Within r2SCAN+U, NaFeCmWO$_{6}$ (space group P2$_{1}$) is found to have an effective hole mass parallel to b of 24 m_e.
AcBaPSe (space group R3m) was studied in r2SCAN+rVV10, where its energy spacing of the two uppermost valence bands equals 0.00 eV.
Within r2SCAN+rVV10, C10H10AuN2S8 (space group P-1) is found to have an atomic volume of 13.1 Å^3/atom. Experimentally, it has a volume of 13.30 Å³/atom (150 K, diffraction).
Ag2CdIn2 (space group C2/m) was studied in r2SCAN, where its Ag 4d PDOS at E$_{F}$ (states/eV/Ag atom) equals 0.043, its Cd 4d PDOS at E$_{F}$ (states/eV/Cd atom) equals 0.004, its In 5s PDOS at E$_{F}$ (states/eV/In atom) equals 0.087 and its In 5p PDOS at E$_{F}$ (states/eV/In atom) equals 0.30.